DFT results

DFT-LDA run on NiAs-type NbS, (10-10)-plane biaxial strain: +3% finished: volume = 16 Å³/atom; vs observed: unstrained NbS (P63/mmc): volume 15.42 Å³/atom (diffraction)
HSE06 hybrid DFT run on RuIrO4 (Cmmm), 1/1 SL (remark: doubtful: it includes the strain energy of another functional's geometry) finished: energy of formation = -0.9 eV/atom
DFT (PBEsol) run on Ag2Sr2PAs (P-6m2), at p = 2 GPa finished: volume = 23 Å³/atom
SOGGA run on TiW2Al (Imm2) finished: density of states within about 0.4 eV of the Fermi level = 0.693 states/eV per atom
r2SCAN meta-GGA run on Zn4PbSeTe4 (I4/mmm) finished: density = 7.089 g/cm³, mean distance to the nearest neighbour = 2.828 Å, lattice constant a = 4.136 Å, lattice constant c = 28.98 Å, mean distance from the Zn site to its 6 nearest neighbours = 2.902 Å
DFT (PBEsol) run on CuCaO2 (P4/mmm), uniaxially strained by -2% along [100] finished: lowest optical phonon at the zone centre (negative if imaginary) = 90.35 cm⁻¹
r2SCAN meta-GGA run on ZrSrSi2O7 (C2), (001)-plane biaxial strain: +1% finished: static permittivity = 12
DFT-LDA run on ZrHf2Sc3P6 (C2/m) finished: density of states within about 0.4 eV of the Fermi level = 0.361 states/eV per atom
HSE06 hybrid DFT run on YBa (P-6m2) finished: energy of formation = 0.3 eV/atom
HSE06 hybrid DFT run on Mn5FeAl3 (Fmm2) (remark: doubtful: a missing or small moment may come from starting with too little spin, or none) finished: volume = 11 Å³/atom
SevenNet-l3i5 (machine-learned potential) run on Mg3HgS2Te2 (P3m1) finished: energy of formation = -0.9 eV/atom
DFT (PBEsol) run on NiSiGe (F-43m) finished: elastic Debye temperature = 359.4 K
DFT (PBEsol) run on MgLiCuZn (F-43m) finished: volume = 15 Å³/atom
HSE06 hybrid DFT run on Ti3Si5 (P-62m), in the unit cell of Sc3Si5 finished: calculated band gap = 0.0 eV
revPBE0 run on ordered Al2Se1.5S1.5 (Cm), uniaxially strained by +1% along [001] finished: calculated smallest direct gap = 3.272 eV
MS-B86bl run on MAX-phase V2CGe, at p = 3 GPa finished: density of states within about 0.2 eV of the Fermi level = 0.571 states/eV per atom
HSE06 hybrid DFT run on antifluorite Sr2Si, (001)-plane biaxial strain: -0.8% finished: calculated band gap = 0.7 eV
r2SCAN meta-GGA run on Zr2CN (Pmma) finished: volume = 13 Å³/atom
MACE-MPA-0 (machine-learned potential) run on SnZnCu2Se4 (I-42m) finished: energy of formation = -0.4 eV/atom; vs observed: SnZnCu2Se4 (I-4): formation enthalpy -391.91 kJ/mol (298 K, calorimetry from elements)
r2SCAN meta-GGA run on LiYS2 (P-3m1) finished: mean electron mass = 0.61 m_e
v2-sregTM run on SnMnCa (P4/nmm) (remark: not the ground state) finished: net moment = 1.4 μB/atom
HSE06 hybrid DFT run on Ga2Ag2GeO6 (C2/m) finished: calculated band gap = 2.4 eV
DFT (PBEsol) run on TaNbCr4 (F-43m) finished: Poisson's ratio (Hill average) = 0.364, longitudinal speed of sound in a polycrystal = 5.993 km/s, transverse speed of sound in a polycrystal = 2.772 km/s, elastic Debye temperature = 390.7 K
HSE06 hybrid DFT run on In4S2Te3Se (P1), (010)-plane biaxial strain: +1% finished: calculated smallest direct gap = 1.911 eV, energy relative to the unstrained cell = 0.629 meV/atom, mean in-plane stress, positive in tension = 0.301 GPa
PET-OMat-S (machine-learned potential) run on Heusler Co2MnGe, at p = 5 GPa (remark: without LO-TO splitting) finished: top optical phonon = 277 cm-1
HSE06 hybrid DFT run on LiNa2SbSe4 (I-4), in the unit cell of Na2LiPSe4 finished: calculated smallest direct gap = 2.168 eV
BEEF-vdW run on ordered Ga0.5Al0.5N (P3m1), (10-10) plane strained biaxially by +2.4%, remaining dimensions unchanged finished: energy relative to the unstrained cell = 16.63 meV/atom, mean in-plane stress, positive in tension = 9.533 GPa
DFT (PBEsol) run on ordered Ir3Si0.5Ge0.5 (I-42m), uniaxial [001] strain of +2.25%, laterally clamped (remark: without LO-TO splitting) finished: top optical phonon = 384 cm-1
DFT (PBEsol) run on Rb2NaTeF (P4/mmm) finished: elastic constant C13 = 15.67 GPa, elastic constant C33 = 33.45 GPa, elastic constant C44 = 18.48 GPa, Poisson's ratio (Hill average) = 0.269, longitudinal speed of sound in a polycrystal = 3.176 km/s, transverse speed of sound in a polycrystal = 1.785 km/s
r2SCAN meta-GGA run on CdCaK2Sb2 (P-4m2) finished: mean electron mass = 0.14 m_e
r2SCAN meta-GGA run on YKS2 (P6_3/mmc) finished: volume = 26 Å³/atom; vs observed: YKS2 (R-3m): volume 25.54 Å³/atom (293 K, diffraction)
PBEsol+D3(BJ) run on Sr2CaMgO4 (I-4m2) (remark: doubtful) finished: hole mass (harmonic mean over directions) = 1.250 m_e